DFT results

formula	symmetry	lab value	theory	remark	result
TbAgPb	P6_3mc	-	DFT (r2SCAN)	4f levels left out	theoretical energy band gap 0.00 eV
Li2HgZnF8	C2/m	-	DFT (r2SCAN)	-	average atomic basin volume of lithium from Bader analysis 3.1 Å3; average atomic basin volume of mercury from Bader analysis 15.3 Å3; average atomic basin volume of zinc from Bader analysis 8.0 Å3; average atomic basin volume of fluorine from Bader analysis 13.8 Å3
HoRh2Si2	I4/mmm	volume = 15.94 Å³/atom (diffraction)	DFT (r2SCAN)	-	volume per atom 16.1 Å³/atom
Ho2Pd2Pb	P4/mbm	-	DFT (r2SCAN)	-	mean atoms-in-molecules (AIM) charge on Ho 1.59 e; mean atoms-in-molecules (AIM) charge on Pd -1.26 e; mean atoms-in-molecules (AIM) charge on Pb -0.65 e
MgNi2O3	P-3m1	-	r2SCAN+U shifted to the HSE06 gap	-	refractive index n (λ → ∞) 1.99; electronic part of the relative permittivity (εel) 3.98; refractive index at 589 nm 2.04; zero-frequency electronic birefringence Δn(0) 0.000; refractive-index anisotropy at 589 nm 0.001; Abbe value 32
Ba6Ag3Ge5	Cm	-	DFT (r2SCAN)	-	heat of formation -0.56 eV per atom
Ba3Sr3In2Ga	P-62m	-	DFT (r2SCAN)	-	barium 5d density of states at the Fermi energy per eV per barium atom 0.44; strontium 4d density of states at the Fermi energy per eV per strontium atom 0.32; indium 5s density of states at the Fermi energy per eV per indium atom 0.012; indium 5p density of states at the Fermi energy per eV per indium atom 0.66; gallium 4s density of states at the Fermi energy per eV per gallium atom 0.011; gallium 4p density of states at the Fermi energy per eV per gallium atom 0.37
Sr5Zn4In	P4/mmm	-	DFT (r2SCAN)	-	abs. cross section per particle volume (small sphere in water, 400–700 nm) 36 μm²/μm³; abs. cross section per particle volume (small sphere in water, 700–1350 nm) 7.5 μm²/μm³